DFT results

Fe3Co6Ni2Pd4 in Cm, Cm order with 67% unlike pairs
functional: HSE06
largest on-site spin moment: 3.287 μB

NbS in P-6m2, no. 187
functional: LDA (VWN)
mean density of states in a window of roughly ±0.2 eV centred on EF: 0.627 states/eV per atom
⟨vF⟩: 5.612 10⁵ m/s

Ni4LaCaGe4 in P4/mmm, no. 123
functional: HSE06
mean atomic volume: 16.9 Å^3/atom

CoIr2W in Cmcm, no. 63
functional: PBEsol
mean atomic volume: 13.4 Å^3/atom

Hf4Zr4Mo3WIr4 in P-43m, +1.5% biaxial strain in the (001) plane
functional: r2SCAN
mean atomic volume: 18.0 Å^3/atom

Zr6Ge2N in P-31m, no. 162, ε_biax = -1% in the (11-20) plane
functional: PBEsol
mean atomic volume: 19.7 Å^3/atom

PdSrCl6 in R-3, no. 148
functional: PBEsol
second-order elastic constant C33: 45.29 GPa
second-order elastic constant C44: 13.14 GPa
transverse acoustic velocity vT in polycrystalline form: 1.633 km/s
Debye temperature (elastic): 187.1 K

HfScAl in P63/mmc
functional: LDA
mean density of states in a window of roughly ±0.2 eV centred on EF: 1.529 states/eV per atom

ordered ZnTe0.25S0.25Se0.5 in Cm, no. 8, +1.2% strain applied along the [010] axis
functional: r2SCAN
lattice constant a: 13.22 Å
cell parameter along the b axis: 8.163 Å
cell length c: 9.581 Å
crystallographic density Dx: 5.136 g/cm³
⟨dNN⟩: 2.419 Å
shortest Se nearest-neighbour distance: 2.425 Å

ZnLu2Si2 in Immm, no. 71
functional: HSE06
mean density of states in a window of roughly ±0.2 eV centred on EF: 0.470 states/eV per atom

PtAgRbF6 in P312, no. 149
functional: PBEsol
Voigt–Reuss–Hill shear modulus: 7.61 GPa
isotropic Young's modulus in the Voigt–Reuss–Hill (VRH) scheme: 20.63 GPa
second-order elastic constant C11: 46.93 GPa
second-order elastic constant C12: 34.59 GPa
second-order elastic constant C13: 16.74 GPa

Ni4VY in F-43m, no. 216
functional: PET-OMat-S (machine-learned potential)
remark: not the ground state
formation enthalpy: -0.17 eV atom⁻¹

Pd2Ni3In2 in C2/m
functional: PBEsol+DMFT
largest persistent d-electron local moment in the paramagnet: 0.322 μB
maximum instantaneous local moment of a d shell: 1.010 μB
effective mass enhancement: 1.813

PtCo8 in I4/mmm, no. 139
functional: MEAM (force field)
Voigt–Reuss–Hill shear modulus: 81.43 GPa
isotropic Young's modulus in the Voigt–Reuss–Hill (VRH) scheme: 215.3 GPa
second-order elastic constant C11: 318.1 GPa
second-order elastic constant C12: 133.3 GPa
second-order elastic constant C13: 157.1 GPa
second-order elastic constant C33: 283.8 GPa

AlMn3Ta2 in P4/mmm, no. 123, ε_biax = -2.4% in the (110) plane
functional: optB86b-vdW
net magnetization: 0.26 Bohr magnetons per atom

AuSrGe3 in I4mm, no. 107
functional: LDA
formation enthalpy: -0.48 eV atom⁻¹

HBr phase III in Cmc21
functional: r²SCAN+D3(BJ)
remark: doubtful
mean atomic volume: 22.0 Å^3/atom
experimental value: volume 23.36 Å³/atom (diffraction)

Ru6Mo in C2/m, no. 12, ε_biax = -2.4% in the (001) plane
functional: r2SCAN
lattice constant a: 8.349 Å
cell parameter along the b axis: 3.715 Å
cell length c: 6.176 Å
crystallographic density Dx: 12.32 g/cm³
⟨dNN⟩: 2.629 Å
shortest Mo nearest-neighbour distance: 2.645 Å

SnBi2TeSe4 in P1, no. 1
functional: evGW0@r²SCAN
theoretical direct band gap: 1.505 eV

HgGeTe in P3m1, no. 156
functional: LDA
B0: 40 GPa

Zn3CoMg2 in R-3m, no. 166
functional: PBEsol
remark: without LO-TO splitting
highest-frequency Γ mode without LO–TO splitting: 311 1/cm

ULi6O6 in R-3m, no. 166, ε_biax = +1% in the (0001) plane
functional: r2SCAN
theoretical band gap: 2.38 eV

Ni3FeCa2P4 in P-4m2, no. 115
functional: PBEsol
remark: not the ground state
crystallographic density Dx: 5.182 g/cm³
⟨dNN⟩: 2.407 Å
lattice constant a: 3.891 Å
cell length c: 9.230 Å
average of the 4 shortest interatomic distances from the Fe site: 2.283 Å

Mg3TeSe2 in Immm, no. 71, ε_biax = +1% in the (010) plane
functional: WC
mh* (harmonic average over directions): 0.487 m_e
elastic strain energy: 1.894 meV per atom
average in-plane normal stress (+ tensile, − compressive): 1.278 GPa